{"compound": "Fe2MnSi3", "space_group": "Cmmm, no. 65", "method": "vdW-DF2", "remark": "doubtful: it includes the strain energy of another functional's geometry", "ΔHf [eV per atom]": 0.0}
{"compound": "Si3Ge7", "space_group": "I-4m2", "system": "+0.8% uniaxial strain along [100]", "method": "Tersoff (force field)", "volume [Å³ per atom]": 22}
{"compound": "Ga3Ni4Mg", "space_group": "R-3m, no. 166", "method": "r2SCAN meta-GGA", "ΔHf [eV per atom]": -0.4}
{"compound": "Zn3MnTe2Se2", "space_group": "Cmm2, no. 35", "method": "r2SCAN meta-GGA", "remark": "not the ground state", "isotropic aggregate VS [km/s]": 1.994, "elastic Debye temperature θD [K]": 221.7}
{"compound": "La2HfRh4Ge3", "space_group": "P-4m2", "system": "+2% biaxial strain in the (100) plane", "method": "r2SCAN-L", "DOS within ~0.2 eV of EF [states/eV per atom]": 0.544}
{"compound": "ordered Si0.5Ge0.375Sn0.125", "space_group": "Pmm2, no. 25", "system": "+1.5% biaxial strain in the (010) plane", "method": "DFT (PBEsol)", "remark": "doubtful: the gap is so narrow that the bands may be inverted", "hole effective mass (harmonic mean over directions) [m_e]": 0.113}
{"compound": "C8H7BrO2", "space_group": "P-1, no. 2", "method": "DD-r2SCANH", "calculated band gap [eV]": 5.1}
{"compound": "MgGeO3", "space_group": "R32, no. 155", "method": "r2SCAN meta-GGA", "volume [Å³ per atom]": 10, "experiment": "MgGeO3 (C2/c): volume = 10.88 Å³/atom (293 K, diffraction)"}